Simulation summary

formula & space group & case & functional & energy of formation [eV per atom] & lab value \\
\hline
rhombohedral LiTl$_2$BO$_3$ & R3 & - & r2SCAN+rVV10 & -1.76 & - \\
rock salt TmN & - & - & r2SCAN & -2.12 & formation enthalpy = -334 kJ/mol (rock salt) \\
cubic Ba$_2$InSbO$_6$ & Fm$\bar{3}$m & - & r2SCAN+rVV10 & -2.50 & - \\
rhombohedral Ba$_2$Pt & R$\bar{3}$m & - & r2SCAN+rVV10 & -0.67 & - \\
hexagonal AuTiS$_2$ & P$\bar{6}$m2 & - & PBE & -0.93 & - \\
hexagonal MgAlB$_4$ & P6/mmm & - & r2SCAN & -0.18 & - \\
Y2Ni2O7 & Fd-3m & - & r2SCAN & -2.28 & - \\
monoclinic Hf(HPO$_3$)$_2$ & P2$_1$/c & - & r2SCAN+rVV10 & -2.35 & - \\
hexagonal URuAl & P$\bar{6}$2m & - & r2SCAN & -0.47 & - \\
Zn3Te2Se & P3m1 & - & r2SCAN+rVV10 & -0.61 & - \\
trigonal Ti$_2$Hg$_2$N & P$\bar{3}$m1 & - & r2SCAN & -0.90 & - \\
MgCuSb & Pnma & - & r2SCAN & -0.25 & - \\
tetragonal KSb$_4$F$_{13}$ & I$\bar{4}$ & - & r2SCAN & -2.59 & - \\
wurtzite MgTe & P63mc & - & r2SCAN & -1.06 & formation enthalpy = -208 kJ/mol (powder, tabulated experimental enthalpy) \\
hexagonal Cs$_2$Pt$_3$Pb$_5$ & P6/mmm & - & r2SCAN & -0.23 & - \\
orthorhombic Ca$_3$Pt & Pnma & - & r2SCAN & -0.64 & - \\
Lu3Zr4Pd8 & I4/mmm & no spin & r2SCAN & -0.77 & - \\
trigonal KYCu$_2$P$_2$ & P$\bar{3}$m1 & - & r2SCAN & -0.86 & - \\
BaSc4Au3Sn & P4/nmm & - & r2SCAN & -0.81 & - \\
tetragonal InSnF$_3$ & P4/nmm & - & optB86b-vdW & -2.08 & - \\
La4Sn3Sb8 & C2/m & - & r2SCAN+rVV10 & -0.85 & - \\
orthorhombic YZr$_4$Bi & Cmcm & - & r2SCAN & -0.35 & - \\
rhombohedral Rh$_5$Cu$_3$ & R$\bar{3}$m & - & r2SCAN & 0.03 & - \\
triclinic FeSi$_4$P$_4$ & P1 & - & r2SCAN+rVV10 & -0.28 & - \\